formula; space group; case; method; remark; result; experimental value
α-titanium; P63/mmc; -; r²SCAN; -; "stiffness matrix element C33 198 GPa; stiffness matrix element C44 52.2 GPa; stiffness matrix element C66 51.4 GPa"; C33 181 GPa (hcp alpha, single crystal, ultrasonic), C44 46.7 GPa (hcp), C66 35 GPa (hcp)
B3 beryllium sulfide; -; -; PBE+D3; -; E_form -1.09 eV/atom; formation enthalpy -55.8 kcal/mol (298 K)
Ca12Al14O33; I-4; -; GGA-PBEsol; -; E_form -3.08 eV/atom; Ca12Al14O33 (I-43d): formation enthalpy -19414 kJ/mol (298 K)
2H-tungsten diselenide; P63/mmc; using the r2SCAN-rVV10 relaxed structure; QSGW; -; computed energy band gap 1.62 eV; band gap 1.2 eV (2H)
Ti2CS MAX phase; -; -; r2SCAN0; -; "lattice parameter a 3.179 Å; c lattice constant 11.154 Å"; a = 3.21, c = 11.2 Å (hexagonal)
SbAs; R3m; -; HSE06, corrected for spin-orbit coupling; -; E_form 0.01 eV/atom; -
Tl2TeBr6; P4/mnc; -; r²SCAN; -; E_form -0.70 eV/atom; -
BGSe; Pc; -; r2SCANh; -; computed energy band gap 2.68 eV; band gap 2.64 eV
rock salt rubidium fluoride; -; -; HSE; -; computed smallest direct gap 7.61 eV; band gap 10.0 eV (cubic NaCl)
rock salt gadolinium nitride; -; -; rev-vdW-DF2; -; lattice parameter a 4.961 Å; a = 4.98 Å (rocksalt)
molybdenum diiodide; Cmce; -; B3LYP; it relaxed far from the starting structure; "lattice parameter a 18.538 Å; b-axis lattice constant 13.132 Å; c lattice constant 13.130 Å"; a = 15.803, b = 12.562, c = 12.562 Å (diffraction, on the paper's own axes)
sodium oxide; Fm-3m; -; B3LYP; -; lattice parameter a 5.532 Å; a = 5.55 Å (295 K)
alpha-BaZn2As2; Pnma; on the r2SCAN structure; HSE; -; computed energy band gap 0.79 eV; BaZn2As2 (tetragonal ThCr2Si2-type (beta), I4/mmm): band gap 0.23 eV (ceramic, four-probe dc conductivity)
WNa3O4Cl; P4/nmm; structure from r2SCAN relaxation; G₀W₀@r2SCAN, plus r2SCAN's shift by spin-orbit coupling; -; computed smallest direct gap 7.72 eV; -
CaC2; I4/mmm; -; r²SCAN; -; E_form -0.13 eV/atom; formation enthalpy -59.8 kJ/mol (C11, 298 K)
titanium dibromide; P-3m1; -; HSE; -; m_spin(Ti) 1.60 μ_B; -
otavite (cadmium carbonate); R-3c; -; PBE0; -; computed smallest direct gap 6.36 eV; -
rock salt potassium bromide; -; -; vdW-DF-cx; -; K0 14 GPa; bulk modulus 15.2 GPa
Fe2BP3O12; P63/m; -; optB88-vdW; -; "lattice parameter a 8.038 Å; c lattice constant 7.470 Å"; a = 8.035, c = 7.416 Å (hexagonal, single crystal)
monoclinic copper(II) fluoride; P21/c; -; vdW-DF3-opt2; -; E_form -1.61 eV/atom; formation enthalpy -128 kcal/mol, or -1.85 eV/atom (298 K)
red bronze KMo3O9; C2/m; -; revPBE+D3; -; E_form -1.88 eV/atom; -
In3Ce; Pm-3m; -; RPBE; -; m_spin(Ce) 0.85 μ_B; ordered moment 0.65 μB (AuCu3 type, for Ce)
tistarite (titanium(III) oxide); -; -; r²SCAN; -; "longitudinal velocity of sound 8.83 km s⁻¹; transverse sound velocity vt 4.58 km s⁻¹; θ_Debye 701 K"; longitudinal speed of sound 8.535 km/s (α-Al2O3 type, 296 K, Hill average of single-crystal constants, ultrasonic pulse), transverse speed of sound 4.543 km/s (α-Al2O3 type, 296 K, Hill average of single-crystal constants, ultrasonic pulse), Debye temperature 674 K (calorimetric, specific heat)
Ta2Ba3Se9; P21/c; -; GGA-PBEsol; -; average volume per atom 27.6 Å^3/atom; volume 28.37 Å³/atom (273 K, diffraction)
ZrSnS3; Pnma; -; B3LYP; "it relaxed far from the starting structure; without LO-TO splitting"; maximum zone-center phonon frequency (no LO-TO splitting) 324 cm-1; highest zone-centre phonon 331.5 cm⁻¹ (single crystal, 5 K, Raman)
ZnNa2Ge2Se6; I4/mcm; -; B3LYP; -; "lattice parameter a 8.130 Å; c lattice constant 19.370 Å"; a = 7.757, c = 18.734 Å (293 K, diffraction)
A15 IrV3; -; -; r2SCAN+D4; -; lattice parameter a 4.745 Å; a = 4.785 Å (Cr3Si type)
zinc blende gallium phosphide; F-43m; -; LAK; -; E_form -0.59 eV/atom; formation enthalpy -102.5 kJ/mol (zincblende, 300 K)
rhombohedral antimony triiodide; R-3; -; r2SCAN-L; -; "lattice parameter a 7.606 Å; c lattice constant 21.532 Å"; a = 7.485, c = 20.93 Å (trigonal (red), AsI3 type, 298 K, X-ray powder diffraction)
SrNa2GeS4; R3c; -; revTPSS; -; computed smallest direct gap 2.88 eV; band gap 3.8 eV (powder, optical absorption edge)
Al20Ti2La; Fd-3m; -; B3LYP; -; lattice parameter a 14.846 Å; a = 14.771 Å (298 K, diffraction)
Tl-2212; I4/mmm; -; PBE0; -; average volume per atom 14.9 Å^3/atom; volume 14.52 Å³/atom (diffraction)